We ran HSE03 on Al<sub>6</sub>P<sub>5</sub>As (P3m1) (P = 1 GPa) and found that its calculated VBM–CBM gap is 1.8 eV. We ran HSE06 on Ba<sub>2</sub>Zn<sub>3</sub> (Immm) (remark: doubtful: it includes the strain energy of another functional's geometry) and found that its formation energy from the elements is -0.2 eV/atom. We ran r2SCAN on Li<sub>3</sub>Tl<sub>2</sub>Br<sub>5</sub> (C2/m) (under biaxial strain of -0.5% in the (001) plane) (remark: without LO-TO splitting) and found that its highest Γ-point phonon frequency is 348 cm^-1. We ran HISS+SOC on NaTe (Pbam) and found that its calculated VBM–CBM gap is 1.0 eV. We ran rMS-RPBEl on Ag2Cu (I4/mcm) and found that its V/N is 16 Å³/atom. We ran LAK on L12 Pt<sub>3</sub>Ag (+1% [110] uniaxial strain) and found that its calculated VBM–CBM gap is 0.0 eV. When NbO<sub>2</sub> (Pa-3) is calculated with r2SCAN, the frequency of the lowest Γ-point optical mode (negative values denote imaginary frequencies) is -152.5 cm^-1. We ran HSE12s+SOC on RuPt (I4<sub>1</sub>/amd) and found that its N(E) within ~0.2 eV of E<sub>F</sub> is 0.763 states/eV per atom and its mean Fermi velocity ⟨v<sub>F</sub>⟩ is 5.278 10⁵ m/s. When BeZnSn<sub>2</sub>P<sub>2</sub>As<sub>2</sub> (P1) is calculated with PBEsol, the formation energy from the elements is -0.2 eV/atom. We ran WC on SrC2 (C2/m) and found that its V/N is 19 Å³/atom. Measurements on SrC2 (I4/mmm) find a volume of 19.09 Å³/atom (diffraction). We ran PBEsol on Mn2NiAl3 (P4/mmm) (remark: without LO-TO splitting) and found that its highest Γ-point phonon frequency is 346 cm^-1. We ran WC on ordered TaW<sub>0.5</sub>Mo<sub>0.5</sub>P<sub>2</sub> (Pmm2) (remark: doubtful: it includes the strain energy of another functional's geometry) and found that its formation energy from the elements is -0.8 eV/atom. We ran BLYP on CoRhF6 (R-3) and found that its magnetization M is 0.5 μB per atom. When NbCo<sub>4</sub>Ga (F-43m) is calculated with r2SCAN, the V/N is 12 Å³/atom. We ran LDA on Rb<sub>2</sub>CdF<sub>4</sub> (I4/mmm) and found that its V/N is 18 Å³/atom. When LiCdBiF<sub>6</sub> (P3) is calculated with r2SCAN+D3(BJ)+SOC, the V/N is 12 Å³/atom. When In2Si2O7 (C2/m) (-2% uniaxial strain along [001]) is calculated with DD-PBE0, the calculated min. direct gap is 6.179 eV. We ran r2SCAN on SrLaIr (Cmcm) and found that its V/N is 33 Å³/atom. We ran r2SCAN on vacancy-ordered double perovskite Rb<sub>2</sub>SnCl<sub>6</sub> (Fm-3m) (+2% [001] uniaxial strain) and found that its D<sub>calc</sub> is 3.139 g cm⁻³, its average nearest-neighbour interatomic distance is 2.700 Å, its shortest center-to-vertex distance in the Sn coordination polyhedron is 2.445 Å, its largest Sn–ligand distance in the first coordination shell is 2.456 Å and its strain averaged over the two transverse directions is -0.605 %. We ran r2SCAN on ScCuSi (P63/mmc) (+1.6% biaxial strain in the (0001) plane) and found that its cell length a is 4.102 Å, its lattice parameter c is 6.627 Å, its D<sub>calc</sub> is 4.698 g cm⁻³, its average nearest-neighbour interatomic distance is 2.542 Å, its shortest center-to-vertex distance in the Sc coordination polyhedron is 2.890 Å and its largest Sc–ligand distance in the first coordination shell is 2.890 Å. Measurements on unstrained ScCuSi (TiNiSi type, Pnma) find a density of 4.81 g/cm³ (X-ray density, X-ray diffraction). When Zn2Si2PAs3 (C2) (+2% biaxial strain in the (001) plane) is calculated with r2SCAN, the largest P–ligand distance in the first coordination shell is 2.387 Å and the perpendicular strain ε<sub>⊥</sub> along the (001) normal is -1.313 %. We ran HSE06 on PbBi<sub>2</sub>ZrO<sub>6</sub> (R3) and found that its calculated VBM–CBM gap is 3.4 eV. We ran HSE06 on LiZn<sub>2</sub>GaMg (I-4m2) and found that its frequency of the lowest Γ-point optical mode (negative values denote imaginary frequencies) is 65.51 cm^-1. We ran PBEsol on ordered CdS<sub>0.4</sub>Te<sub>0.6</sub> (I-4m2) (remark: without LO-TO splitting) and found that its highest Γ-point phonon frequency is 257 cm^-1.